DFT results

Calculations on the (110) surface plane of WMo2 [I4/mmm] (11.1 Å film) with DFT-r2SCAN yield a surface energy σ of 3.17 J/m2.
Calculations on P_Se (next to 3 Sc) in Pb2Sc2Se5 [P-3m1] (1 in 20) with rev-vdW-DF2 (remark: doubtful: the moment doesn't fit the electron count, so bands are partly filled on this k-mesh) yield a total spin magnetic moment of the cell of 0.782 Bohr magnetons and a largest local spin magnetic moment μ_spin of 0.208 Bohr magnetons.
Calculations on AgGaSeS [I2_12_12_1] with HSE06@PBE yield a calculated VBM–CBM gap of 1.76 eV. Experimentally, AgGaSeS (alloy, I-42d) has a band gap of 2.33 eV (nanostructure, UV-vis absorption edge extrapolation).
With GFN1-xTB (tight binding), we obtain for SnSi4C5 [I-4m2] a cell volume per atom of 11.7 Å³ per atom.
Calculations on CoNi3Si4 [R3] with DFT-r2SCAN yield a density of electronic states g(E) within roughly 0.4 eV on either side of the Fermi level of 0.278 states/eV per atom.
With DFT-PBEsol, we obtain for the (11-20) surface plane of ZrMoN2 [P-6m2] (4.5 Å film) a density of electronic states g(E) within roughly 0.2 eV on either side of the Fermi level of 0.629 states/eV per atom.
With DFT-PBEsol, we obtain for the (001) surface of CoCu [P2/m] (12.1 Å film) a surface energy σ of 2.05 J/m2.
With DFT-PBEsol, we obtain for V_S^0 (next to 4 Zn) in MgZn2S3 [P3m1] (24-atom cell) an average outward relaxation of the first-neighbor shell around the defect of -0.197 Å and a largest displacement magnitude among host-lattice atoms of 0.620 Å.
Calculations on the (001) surface plane of orthorhombic cupric sulfide [Cmcm] (13.7 Å film) with DFT-PBE yield a work function φ of 3.77 eV.
With vdW-DF-cx, we obtain for the (100) surface plane of TiZrO4 [P-42_1m] (9.5 Å film) (remark: doubtful: it includes the strain energy of another functional's geometry) a surface energy σ of 1.19 J/m2.
With DFT-PBEsol, we obtain for Ta5Sb4 [I4/m] a volumetric mass density of 12.54 g cm⁻³, an average nearest-neighbor distance of 2.794 Å, a cell length a of 10.23 Å, a lattice constant c of 3.524 Å and an average distance d_avg from Sb to the 6 nearest atoms of 2.849 Å. Experimentally, Ta5Sb4 (I4/m) has a = 10.248, c = 3.546 Å (Ti5Te4 type).
With RPBE, we obtain for Sn2Si4C3Ge3 [P3m1] (remark: doubtful: it includes the strain energy of another functional's geometry) an E_form of 0.45 eV per atom.
Calculations on zinc metal [Fm-3m] with RPBE (remark: doubtful: the pseudopotential, basis or grid may have caused an error) yield a cell volume per atom of 15.2 Å³ per atom. In the lab, Zn (P63/mmc) shows a volume of 15.21 Å³/atom (diffraction).
With DFT-PBE, we obtain for Mg_Ag in NaAgSc2Te2Se2 [P4/mmm] (1 in 4) a cell length a of 5.758 Å, a lattice constant c of 5.873 Å, an average distance from the dopant site to its 6 nearest neighbors of 2.840 Å and a relative change in mean atomic volume of 0.150 %.
With DFT-PBEsol, we obtain for TiNiSi2 [Pmmn] a lowest ω_opt(Γ) (< 0 if imaginary) of 136.2 cm^-1.
Calculations on CuNi3Zn4 [I4/mmm] (under +1.6% of biaxial strain in the (001) plane) with DFT-PBEsol yield a density of electronic states g(E) within roughly 0.4 eV on either side of the Fermi level of 0.397 states/eV per atom.
Calculations on the (100) surface of Sc5InN6 [C2/m] (6.8 Å film) with DFT-r2SCAN yield an IP of 3.86 eV.
Calculations on InGaAsN [I2_12_12_1] with PET-OMAD-S (machine-learned potential) yield an isotropic shear modulus μ (Hill approximation) of 45.08 GPa, a Hill-averaged Young's modulus of 116.5 GPa, a highest zone-center phonon frequency of the computed cell of 529.0 cm^-1 and a mixing energy relative to InGaAs2 and InGaN2 in the P-4m2 structure of 119.3 meV per atom.
With SevenNet-0 (machine-learned potential), we obtain for the (101) surface plane of RbFe2As2 [I4/mmm] (7.2 Å film) a surface energy σ of 0.86 J/m2.
Calculations on the (11-20) surface of RuIr [R-3m] (6.7 Å film) with PET-OMAD-S (machine-learned potential) yield a surface energy σ of 3.20 J/m2.
Calculations on a neutral Si vacancy (site 6 of 9) in Si9C [R3m] (40-atom cell) with DFT-PBE yield a density of electronic states g(E) within roughly 0.4 eV on either side of the Fermi level of 0.157 states/eV per atom.
With DFT-PBEsol, we obtain for the (11-20) surface plane of SnGeSTe [R3m] (6.2 Å film) an electron affinity (EA) of 4.17 eV.
With DFT (LDA), we obtain for Cd4Zn4SbSe5Te2 [Pmm2] (far pair) (remark: doubtful: it includes the strain energy of another functional's geometry) a pair interaction energy (negative = attractive) of -0.289 eV.
Calculations on Zr_W (site 3 of 4) in W7Mo [C2/m] (1 in 21) with DFT-r2SCAN yield a ΔE_sub of 0.04 eV.